DFT results

When the (110) surface plane of tetragonal Ga8Sn (space group I4/mmm) (film 6.1 angstroms in thickness) is calculated with PBEsol, the specific surface energy is 0.66 J m⁻².

We ran r2SCAN on arsenic incorporated on the tellurium sublattice (As_Te) (site 2 of 4) in trigonal Hf4ZrSe6Te4 (space group P3m1) (sublattice concentration 1/12) (remark: doubtful: it includes the strain energy of another functional's geometry) and found that its energy of substitution is 1.09 eV.

We ran TM on rhombohedral Pu2ZnGa3 (space group R-3m) and found that its DOS within ~0.4 eV of EF is 1.333 states/eV per atom, its spin polarization near the Fermi level is 69.60 % and its maximum atom-resolved spin moment is 5.196 μB.

When zirconium incorporated on the scandium sublattice (Zr_Sc) in tetragonal Sc2NbSi2 (space group P4/mbm) (sublattice concentration 1/12) is calculated with PBEsol, the energy of substitution is -0.47 eV.

We ran r²SCAN+D3(BJ)-ATM+SOC on hexagonal NbZn3 (space group P-6m2) and found that its computed band gap is 0.00 eV.

When HP3-silicon disulfide is calculated with HSE06, the a is 5.593 angstrom and the cell length c is 8.669 angstrom. Experiment gives it a = 5.42, c = 8.718 Å (diffraction).

We ran r2SCAN on the (001) surface of Ba2GaSe (space group Cmcm) (4.5 Å film) and found that its E_vac − E_CBM is 1.74 eV.

When the (11-20) surface plane of rhombohedral Sc4Pt2AuAg (space group R-3m) (film 4.7 angstroms in thickness) is calculated with LDA (remark: doubtful: it includes the strain energy of another functional's geometry), the specific surface energy is 1.48 J m⁻².

When a neutral Mg vacancy in MgLaCuZn (space group F-43m) (32-atom cell) is calculated with r2SCAN, the DOS within ~0.4 eV of EF is 0.511 states/eV per atom.

When hafnium incorporated on the zirconium sublattice (Hf_Zr) in rhombohedral Y3Zr3TaN8 (space group R-3m) (sublattice concentration 1/12) is calculated with r2SCAN, the a is 6.513 angstrom, the cell length c is 16.54 angstrom, the average nearest-neighbor distance at the 6-coordinate dopant site is 2.249 angstrom and the volume change per atom is -0.143 %.

We ran MACE-MPA-0 (machine-learned potential) on Hg4SeSTe2 (space group C2) and found that its average volume per atom is 33.0 Å3/atom.

We ran HISS on the (100) surface plane of tetragonal Hg2SnSiAs4 (space group I-4) (film 12.0 angstroms in thickness) and found that its E_vac − E_CBM is 4.17 eV.

We ran r2SCAN on the (010) surface plane of orthorhombic IrSbS (space group Pca21) (film 6.0 angstroms in thickness) and found that its specific surface energy is 1.50 J m⁻².

We ran r2SCAN on the (11-20) surface plane of hexagonal Ba2PdCuP2 (space group P-6m2) (film 8.3 angstroms in thickness) and found that its DOS within ~0.2 eV of EF is 0.524 states/eV per atom.

We ran HSE06 on silicon incorporated on the arsenic sublattice (Si_As) in rhombohedral AsP3 (space group R3) (sublattice concentration 1/18) (remark: doubtful: it includes the strain energy of another functional's geometry) and found that its energy of substitution is 0.98 eV.

We ran SevenNet-0+D3(BJ) (machine-learned potential) on antimony incorporated on the tellurium sublattice (Sb_Te) (4-fold site) in monoclinic K2Te5 (space group C2/m) (sublattice concentration 1/20) (remark: doubtful: it relaxed to a cell whose proportions differ from the given one's by over 8%) and found that its energy of substitution is 0.26 eV.